BaCdOTe (Cmc2_1, No. 36), gap: own, wavelength: 589, thickness: 500 by r²SCAN → computed optical absorption edge minus bandgap 0.11 eV, computed Kane energy parameter of the lowest vertical band-to-band transition 3.00 eV, difference in optical absorption threshold between polarizations 0.33 eV, α at λ = 589 nm 0.75 per μm, theoretical maximum solar cell efficiency for a film 500 nm thick 18.9 %, 589 nm refractive index 2.65
Hg3Al2S2Br4 (P-1), start: r²SCAN by G0W0 from r2SCAN → lowest direct r2SCAN+G0W0 bandgap 3.62 eV, difference between the direct and fundamental band gaps (G0W0 from r2SCAN) 0.00 eV
Zr5Pb3S (P63/mcm) by r²SCAN → calculated density 9.39 g/cm^3, E_compound − E_competing phases -59 meV per atom, cohesive energy E_c 5.20 eV/atom, N(E_F) 0.43 per eV per atom
InSnF3 (P4/nmm) by r²SCAN → net magnetic moment μ 0.00 μ_B/atom
ScZnH (P4/mmm, No. 123) by r²SCAN → highest magnetic moment on any atom 0.29 μB, μ_0M 0.00 T, magnitude of the spin polarization at the Fermi level 0.0 %, min(E_non-FM) − E_FM -18 meV per magnetic atom
Rb2GeSe3 (C2/m) by HSE06 → computed E_gap 2.48 eV
KBa2Bi3O9 (P-3m1, No. 164) by r2SCAN, from the optical spectrum → intraband plasma frequency 3.74 eV
K2AuSb (Cmcm, No. 63) by r2SCAN+rVV10 → computed Kane energy parameter of the lowest vertical band-to-band transition 0.38 eV
Cs2Al[B(OH)4](OH)4 (P4/n, No. 85), gap: G0W0 by the Bethe-Salpeter equation (on r2SCAN's bands) → BSE-calculated electron–hole binding energy of the lowest-lying spin-singlet exciton 0.945 eV, first bright exciton energy above S_1 137 meV, energy of the first non-dark singlet exciton relative to the lowest singlet 137 meV, singlet–triplet energy gap ΔE_ST 163.7 meV
Mg2CuZn3 (P6_3/mmc, No. 194) by r²SCAN → spectral bandwidth of optical hyperbolicity 0.00 eV, C* 0.00, CIELAB lightness 89, a* 0.00, colour coordinate b* 0.00, minimum plasma energy over polarizations 5.99 eV
BiCl3 (Immm) by r2SCAN+D4 → net magnetic moment μ 0.00 μ_B/atom
Ra2BeCl6 (Fm-3m) by r2SCAN+rVV10 → computed E_gap 5.19 eV
GeAsTe2I (P3m1, No. 156) by r2SCAN+rVV10 → formation energy per atom -0.08 eV/atom
NaLiTiSe3 (Cm, No. 8) by r²SCAN → volume 22.0 Å³/atom
Tl3BO3 (P6_3/m, No. 176) by r²SCAN → calculated density 7.94 g/cm^3, E_compound − E_competing phases -44 meV per atom, cohesive energy E_c 4.45 eV/atom
ScBeAsSe (P3m1, No. 156) by HSE06, on the structure from r2SCAN, of the electrons alone, at long wavelengths → birefringence Δn calculated with HSE06 0.121, refractive index from the HSE06 hybrid functional 3.173
YNb3O6 (P-62m, No. 189), temperature: 600 by Boltzmann equation in r2SCAN → average κ_L (r2SCAN, 600 K) 14.5 W/(m K)
Heusler Co2FeGa by r²SCAN → formation energy per atom -0.25 eV/atom; vs experiment: formation enthalpy -103.2 kJ/mol (powder, 298 K, high-temperature direct synthesis calorimetry)
SrCaIBr3 (Pc, No. 7) by r2SCAN+rVV10 → net magnetic moment μ 0.00 μ_B/atom
In13N3 (P3m1, No. 156) by r2SCAN+rVV10 → formation energy per atom -0.01 eV/atom
cubic perovskite CsTaO3 by r2SCAN, of the electrons alone, at long wavelengths → RI 2.387, birefringence Δn 0.000
Ba3PdN (Cmcm, No. 63) by PBEsol → smallest unscreened plasma frequency for any polarisation direction 1.62 eV, plasma frequency maximized over polarization directions 2.60 eV, r.m.s. velocity on the Fermi surface 2.44 10⁵ m/s, electron mean free path–resistivity product λρ_0 30.6 10⁻¹⁶ Ω m², minimum ρλ over the transport axes 20.4 10⁻¹⁶ Ω m², ρ_0λ along the worst transport axis 42.7 10⁻¹⁶ Ω m²
NaPbF3 (R3c, No. 161) by HSE06 → computed minimum direct band gap 5.78 eV
MgV2O5(SO4) (P4/nmm, No. 129) by r²SCAN → calculated density 2.70 g/cm^3, cohesive energy E_c 5.29 eV/atom, N(E_F) 0.16 per eV per atom
Ba2TiOF6 (Cc, No. 9) by at 0 K, r2SCAN → maximum r_ij^S 24.17 pm/V, clamped (n³r)_max 130.2 pm/V, maximum clamped n³r/ε (ε along the applied field) 10.02 pm/V
Sc2CF2 (P-3m1, No. 164) by r²SCAN → calculated density 3.70 g/cm^3, E_compound − E_competing phases -63 meV per atom, cohesive energy E_c 6.18 eV/atom
TiAlB4 (P6/mmm) by phonons alone in r2SCAN, at 300 K → electron λ_mfp (300 K, r2SCAN) 11.0 nm
Be4WN4 (P63/mmc) by r²SCAN → volume 7.9 Å³/atom
NbP5O15 (P1, No. 1) by r²SCAN → electronic dielectric constant 2.87, min. optical phonon freq. 58 1/cm, ω_max(Γ) with LO–TO splitting 1378 1/cm, dielectric factor 1/ε∞ − 1/ε0 in the Fröhlich coupling 0.228
YNiAl2 (Cmcm, No. 63) by r²SCAN → volume 17.7 Å³/atom
Pd2PtTl (I4/mmm, No. 139) by isotropic Eliashberg theory in r2SCAN → T_c (iso. Eliashberg, r2SCAN) 0.0 K
KNaTl2Te4 (I422, No. 97) by r2SCAN+rVV10 → calculated density 6.22 g/cm^3, E_compound − E_competing phases 40 meV per atom, cohesive energy E_c 2.68 eV/atom